Calculated properties

HSE06@PBE run on AlIn3P4 (Cm), on the lattice of Ga3AlP4 finished: calculated band gap = 1.92 eV; vs measured: AlIn3P4 (alloy, P63mc): band gap 2.05 eV (nanostructure, 300 K, cathodoluminescence)
DFT (r2SCAN) run on rhombohedral BaO3Ti, +4.5% shear strain between [0001] and [11-20] finished: calculated smallest direct gap = 3.022 eV; vs measured: unstrained BaO3Ti (tetragonal, P4mm): smallest direct gap 3.05 eV (single crystal, 298 K, from k^2 extrapolation, optical absorption edge)
PBE+SOC run on CsNaTe (P4/nmm) finished: energy of formation = -0.73 eV/atom
DFT-PBE run on CdO4SnZn (Pmma), -0.8% biaxial strain in the (001) plane finished: calculated smallest direct gap = 0.466 eV